Calculated properties

monoclinic Ba2BiTaO6 | r2SCAN | incompressibility: 137 GPa
InGaSnO5 in P2/m, no. 10 | r²SCAN+rVV10 | mean atomic volume: 12.7 A^3/atom
Sc4Hf3O12 in P-1, no. 2, Rh_Hf center | r²SCAN, against HSE06's band edges | donor level below the CBM: 4.38 eV | acceptor level above the VBM: 2.37 eV | distance of the deepest charge transition level from the closer band edge: 2.37 eV
tetragonal LaBiOS2 | optB86b-vdW | theoretical band gap Eg: 0.82 eV [experiment: band gap 1.0 eV (tetragonal layered, CeOBiS2 type, powder, diffuse reflectance)]
HfTi2C2(01-15) in R-3m, no. 166 | r2SCAN | workfunction: 3.73 eV
MnAs2Se4 in R-3m, no. 166 | r²SCAN+rVV10 | E_form: -0.33 eV atom⁻¹
alpha-dibismuth trimolybdenum dodecaoxide, Au_Bi center | r²SCAN, against HSE06's band edges | donor level below the CBM: 2.77 eV | acceptor level above the VBM: 1.75 eV | distance of the deepest charge transition level from the closer band edge: 1.79 eV
GeAs2Se4 in R-3m, no. 166, Fe_i center | the study of a defect (r²SCAN+rVV10, against HSE06's band edges) | defect formation energy at mid-gap under the most favorable growth conditions: 1.33 eV | midgap interstitial formation energy E_form relative to the elemental phase: 0.72 eV